According to HSE06, InSb (indium(III) antimonide) ((111) biaxial strain, ε = -2%) has a calculated band gap of 0.00 eV. Experiment gives unstrained InSb (F-43m) a band gap of 0.16 eV.

At the GGA-PBEsol level, trigonal RuIrCo [P3m1] (+2% strain along the [11-20] axis, no transverse cell relaxation) shows a net magnetic moment of 0.00 μB per atom.

According to GGA-PBE, Ba2PbSnO6 [P4/mmm] (+1.5% uniaxial strain along [100]) (remark: doubtful) has a density of states within about 0.2 eV of the Fermi level of 0.063 states/eV per atom.

According to PET-OMat-S (machine-learned potential), MgY2C2 [P-6m2] has a volume of 18.5 Å³ per atom.